{"formula": "GeBi2Se2Te2", "sg": "I-4m2", "xc": "PBEsol", "density [g/cm3]": 7.105, "average nearest-neighbor distance ⟨dNN⟩ [Å]": 2.919, "lattice constant a [Å]": 5.944, "c-axis length [Å]": 11.96, "mean distance d_avg of the 6 nearest atoms from the Bi site [Å]": 2.986}
{"formula": "Sb3Se2S", "sg": "P-3m1", "xc": "PBEsol", "density [g/cm3]": 6.424, "average nearest-neighbor distance ⟨dNN⟩ [Å]": 2.883, "lattice constant a [Å]": 4.375, "c-axis length [Å]": 8.657, "mean distance d_avg of the 6 nearest atoms from the Sb site [Å]": 2.911}
{"formula": "ordered In0.5Ga0.5P", "sg": "P3m1", "xc": "PBEsol", "density [g/cm3]": 4.517, "average nearest-neighbor distance ⟨dNN⟩ [Å]": 2.405, "lattice constant a [Å]": 3.985, "c-axis length [Å]": 6.591, "mean distance d_avg of the 4 nearest atoms from the P site [Å]": 2.452}
{"formula": "zinc-blende aluminium arsenide", "sg": "F-43m", "case": "+1.5% biaxial strain in the (001) plane", "xc": "PBE", "density [g/cm3]": 3.539, "average nearest-neighbor distance ⟨dNN⟩ [Å]": 2.495, "minimum first-shell distance around As [Å]": 2.495, "longest As–neighbour distance in the first coordination sphere [Å]": 2.495, "strain perpendicular to the (001) plane [%]": -1.437, "measured": "unstrained AlAs (zincblende, F-43m): density = 3.76 g/cm³ (calculated from lattice parameter)"}
{"formula": "L12 Pt3Sc", "xc": "PBE", "density [g/cm3]": 16.31, "average nearest-neighbor distance ⟨dNN⟩ [Å]": 2.831, "lattice constant a [Å]": 4.004, "mean distance d_avg of the 12 nearest atoms from the Pt site [Å]": 2.831, "measured": "a = 3.958 Å (ordered Cu3Au type)"}
{"formula": "ScBiSb2Te6", "sg": "R3m", "xc": "r2SCAN+D3(BJ)", "density [g/cm3]": 6.440, "average nearest-neighbor distance ⟨dNN⟩ [Å]": 2.997, "lattice constant a [Å]": 4.268, "c-axis length [Å]": 61.94, "mean distance d_avg of the 6 nearest atoms from the Sc site [Å]": 2.960}
{"formula": "AlY3N4", "sg": "Pm", "xc": "r2SCAN", "density [g/cm3]": 4.633, "average nearest-neighbor distance ⟨dNN⟩ [Å]": 2.087, "lattice constant a [Å]": 5.090, "b-axis lattice constant [Å]": 3.725, "c-axis length [Å]": 6.611, "conventional-cell β [deg]": 90.04}
{"formula": "ZrNbO4", "sg": "P-4m2", "xc": "PBEsol", "density [g/cm3]": 6.431, "average nearest-neighbor distance ⟨dNN⟩ [Å]": 2.058, "lattice constant a [Å]": 3.559, "c-axis length [Å]": 5.060, "mean distance d_avg of the 4 nearest atoms from the Nb site [Å]": 2.042}
{"formula": "K2ClBr", "sg": "R-3m", "xc": "r2SCAN", "density [g/cm3]": 2.398, "average nearest-neighbor distance ⟨dNN⟩ [Å]": 3.199}
{"formula": "VCoS2Se2", "sg": "P-6m2", "xc": "PBE+D3(BJ)", "density [g/cm3]": 5.298, "average nearest-neighbor distance ⟨dNN⟩ [Å]": 2.355, "lattice constant a [Å]": 3.261, "c-axis length [Å]": 11.30, "mean distance d_avg of the 6 nearest atoms from the Co site [Å]": 2.242}
{"formula": "BaI2 (barium diiodide)", "sg": "P-3m1", "xc": "PBE+D3(BJ)", "density [g/cm3]": 4.308, "average nearest-neighbor distance ⟨dNN⟩ [Å]": 3.445, "lattice constant a [Å]": 5.114, "c-axis length [Å]": 6.658, "minimum Ba–neighbor distance d_min [Å]": 3.445, "measured": "BaI2 (Pnma): density = 5.15 g/cm³ (printed as specific gravity)"}
{"formula": "Pb4SSeTe2", "sg": "Pm", "xc": "rev-vdW-DF2", "density [g/cm3]": 7.804, "average nearest-neighbor distance ⟨dNN⟩ [Å]": 3.029, "lattice constant a [Å]": 4.529, "b-axis lattice constant [Å]": 4.457, "c-axis length [Å]": 12.60, "conventional-cell β [deg]": 90.14}
{"formula": "Y2CdS4 thiospinel", "xc": "PBEsol", "density [g/cm3]": 4.026, "average nearest-neighbor distance ⟨dNN⟩ [Å]": 2.590, "lattice constant a [Å]": 11.14, "mean distance d_avg of the 6 nearest atoms from the Y site [Å]": 2.710, "measured": "density = 3.94 g/cm³ (spinel, X-ray density), a = 11.216 Å (experimental value from ICSD)"}
{"formula": "VRuSi", "sg": "P31m", "xc": "PBEsol", "density [g/cm3]": 7.492, "average nearest-neighbor distance ⟨dNN⟩ [Å]": 2.443, "lattice constant a [Å]": 6.241, "c-axis length [Å]": 3.550, "mean distance d_avg of the 15 nearest atoms from the V site [Å]": 2.861}
{"formula": "B2 ruthenium monoaluminide", "case": "+2% biaxial strain in the (001) plane", "xc": "PBEsol", "density [g/cm3]": 7.898, "average nearest-neighbor distance ⟨dNN⟩ [Å]": 2.596, "minimum first-shell distance around Al [Å]": 2.596, "longest Al–neighbour distance in the first coordination sphere [Å]": 2.596, "strain perpendicular to the (001) plane [%]": -1.865, "measured": "unstrained RuAl (B2, Pm-3m): density = 7.95 g/cm³"}
{"formula": "ZrGeTe4", "sg": "Cmc21", "xc": "rev-vdW-DF2", "density [g/cm3]": 6.311, "average nearest-neighbor distance ⟨dNN⟩ [Å]": 2.761, "lattice constant a [Å]": 4.004, "b-axis lattice constant [Å]": 16.03, "c-axis length [Å]": 11.05, "mean distance d_avg of the 8 nearest atoms from the Zr site [Å]": 2.980, "measured": "a = 3.986, b = 15.95, c = 11.021 Å (orthorhombic layered, single crystal XRD, on the paper's own axes)"}
{"formula": "AgInSn", "sg": "P3m1", "xc": "PBE", "density [g/cm3]": 7.856, "average nearest-neighbor distance ⟨dNN⟩ [Å]": 2.978, "lattice constant a [Å]": 3.409, "c-axis length [Å]": 7.172, "mean distance d_avg of the 6 nearest atoms from the Ag site [Å]": 2.983}
{"formula": "ordered Ge0.125Si0.875", "sg": "Pm", "xc": "PBE", "density [g/cm3]": 2.688, "average nearest-neighbor distance ⟨dNN⟩ [Å]": 2.372, "lattice constant a [Å]": 7.777, "b-axis lattice constant [Å]": 3.889, "c-axis length [Å]": 11.66, "conventional-cell β [deg]": 109.5}
{"formula": "rock-salt CsCl", "sg": "Fm-3m", "xc": "r2SCAN", "density [g/cm3]": 3.256, "average nearest-neighbor distance ⟨dNN⟩ [Å]": 3.502, "lattice constant a [Å]": 7.003, "mean distance d_avg of the 6 nearest atoms from the Cs site [Å]": 3.502, "measured": "density = 3.23 g/cm³ (halite type, high-temperature phase), a = 6.94 Å (β, NaCl type)"}
{"formula": "CoSi2 (cobalt disilicide)", "sg": "P6/mmm", "xc": "PBEsol", "density [g/cm3]": 5.253, "average nearest-neighbor distance ⟨dNN⟩ [Å]": 2.411, "lattice constant a [Å]": 4.123, "c-axis length [Å]": 2.471, "minimum Co–neighbor distance d_min [Å]": 2.471, "measured": "CoSi2 (Fm-3m): density = 4.9 g/cm³ (300 K)"}
{"formula": "NaSc2LiO4", "sg": "C2/m", "xc": "PBE", "density [g/cm3]": 3.379, "average nearest-neighbor distance ⟨dNN⟩ [Å]": 2.172, "lattice constant a [Å]": 10.60, "b-axis lattice constant [Å]": 3.155, "c-axis length [Å]": 5.479, "conventional-cell β [deg]": 99.64}
{"formula": "AgSbF2Br2", "sg": "Pmn21", "xc": "PBE+D3(BJ)", "density [g/cm3]": 5.451, "average nearest-neighbor distance ⟨dNN⟩ [Å]": 2.368, "lattice constant a [Å]": 4.056, "b-axis lattice constant [Å]": 7.492, "c-axis length [Å]": 8.571, "mean distance d_avg of the 5 nearest atoms from the Ag site [Å]": 2.843}
{"formula": "R8 Sn", "sg": "R-3", "xc": "PBEsol", "density [g/cm3]": 6.524, "average nearest-neighbor distance ⟨dNN⟩ [Å]": 2.849, "lattice constant a [Å]": 11.28, "c-axis length [Å]": 6.580, "minimum Sn–neighbor distance d_min [Å]": 2.849, "measured": "Sn (β (white), I41/amd): density = 7.31 g/cm³ (293 K)"}
{"formula": "Cr3PO7", "sg": "R3m", "xc": "PBEsol", "density [g/cm3]": 4.009, "average nearest-neighbor distance ⟨dNN⟩ [Å]": 1.718, "lattice constant a [Å]": 7.971, "c-axis length [Å]": 6.751, "mean distance d_avg of the 4 nearest atoms from the Cr site [Å]": 1.893}
{"formula": "In2Al3As5", "sg": "R3m", "xc": "PBE", "density [g/cm3]": 4.414, "average nearest-neighbor distance ⟨dNN⟩ [Å]": 2.514, "lattice constant a [Å]": 4.175, "c-axis length [Å]": 51.22, "mean distance d_avg of the 4 nearest atoms from the As site [Å]": 2.560}
{"formula": "Zn2SnPAs", "sg": "P4mm", "xc": "PBE", "density [g/cm3]": 5.106, "average nearest-neighbor distance ⟨dNN⟩ [Å]": 2.595, "lattice constant a [Å]": 4.144, "c-axis length [Å]": 6.730, "mean distance d_avg of the 9 nearest atoms from the Sn site [Å]": 3.115}
{"formula": "ordered Ga0.5Sc0.5N", "sg": "Cm", "xc": "PBE", "density [g/cm3]": 4.520, "average nearest-neighbor distance ⟨dNN⟩ [Å]": 2.009, "lattice constant a [Å]": 12.02, "b-axis lattice constant [Å]": 3.382, "c-axis length [Å]": 7.895, "conventional-cell β [deg]": 101.6}
{"formula": "ordered Mg0.5Zn0.5Te", "sg": "Cm", "xc": "r2SCAN", "density [g/cm3]": 4.600, "average nearest-neighbor distance ⟨dNN⟩ [Å]": 2.687, "lattice constant a [Å]": 7.702, "b-axis lattice constant [Å]": 13.33, "c-axis length [Å]": 7.275, "conventional-cell β [deg]": 90.03}
{"formula": "MnCdS2", "sg": "P3m1", "xc": "PBEsol", "remark": "not the ground state", "density [g/cm3]": 4.188, "average nearest-neighbor distance ⟨dNN⟩ [Å]": 2.419, "lattice constant a [Å]": 4.031, "c-axis length [Å]": 6.524, "mean distance d_avg of the 4 nearest atoms from the Mn site [Å]": 2.412}
{"formula": "NbTiN2", "sg": "P4/mmm", "xc": "PBEsol", "density [g/cm3]": 7.042, "average nearest-neighbor distance ⟨dNN⟩ [Å]": 2.146, "lattice constant a [Å]": 3.046, "c-axis length [Å]": 4.291, "mean distance d_avg of the 6 nearest atoms from the Ti site [Å]": 2.151}
{"formula": "MoSnTe4", "sg": "P2/m", "xc": "rev-vdW-DF2", "density [g/cm3]": 6.983, "average nearest-neighbor distance ⟨dNN⟩ [Å]": 2.772, "lattice constant a [Å]": 6.147, "b-axis lattice constant [Å]": 3.699, "c-axis length [Å]": 7.618, "conventional-cell β [deg]": 95.54}
{"formula": "SnC5", "sg": "P3m1", "xc": "r2SCAN", "density [g/cm3]": 5.704, "average nearest-neighbor distance ⟨dNN⟩ [Å]": 1.666, "lattice constant a [Å]": 2.670, "c-axis length [Å]": 8.431, "mean distance d_avg of the 4 nearest atoms from the Sn site [Å]": 2.519}